Calculated properties

Task: estimate the r2SCAN+D4 result for AlGaN₂ in Cm, monoclinic (under uniaxial strain of +1.5% in the [100] direction).
Answer: ε_∞ (isotropic average) 4.787 and polarization-averaged long-wavelength refractive index 2.188
Experimentally, Al0.5Ga0.5N (alloy, P63mc) has an electronic permittivity of 4.4 (film, in the basal plane, infrared ellipsometry).

Task: estimate the HSE06+BSE result for Ca₂I₂O₂Zn in C2/m, monoclinic.
Answer: index of refraction at 589 nm (excitons included) 2.291

Q: What does GGA-PBEsol give for cubic perovskite KO₃Ta (initial structure: P4mm) (remark: doubtful: two programs disagree under PBEsol)?
A: The ε(0) is 694.8.
In the lab, it shows a static permittivity of 242 (298 K, at 200 kHz).

Task: estimate the GW (G₀W₀@r2SCAN) result for Br₂HfI₄Tl₂ in C2/m, monoclinic.
Answer: theoretical band gap 3.79 eV

Task: estimate the GFN1-xTB (tight binding) result for zinc-blende BP in F-43m.
Answer: average volume per atom 12.0 A^3/atom
In experiments on it, the volume is 11.77 Å³/atom (diffraction).

Q: What does r²SCAN give for Ba₃CaSe₄ in Pm3̄m, cubic?
A: The average volume per atom is 34.5 A^3/atom.

Q: What does LDA give for F₆FeLi in R3̄, rhombohedral (keeping the LiOsF₆ lattice) (remark: doubtful: it relaxed to a cell whose proportions differ from the given one's by over 8%)?
A: The highest spin magnetic moment among all atomic sites is 2.227 μ_B.

Q: What does r2SCAN+SOC give for Mn₃Nb₂Ta in P4/mmm, tetragonal?
A: The DOS near E_F (about ±0.2 eV) is 0.293 states/eV per atom.

Q: What does MACE-MPA-0 (machine-learned potential) give for Hf₃N₄V in Pmmm, orthorhombic?
A: The B_0 is 258 GPa.

Task: estimate the MACE-MPA-0 (machine-learned potential) result for RbKCdO2 in I4mm.
Answer: average volume per atom 24.6 A^3/atom

Q: What does r²SCAN give for In₂O₄Sr in P2₁/m, monoclinic?
A: The average bond length from Sr to its 7 closest atoms is 2.668 angstrom.

Task: estimate the AM05 result for Cu₃Ga₂O₆Y in C2/m, monoclinic.
Answer: average electron effective mass 0.52 m_0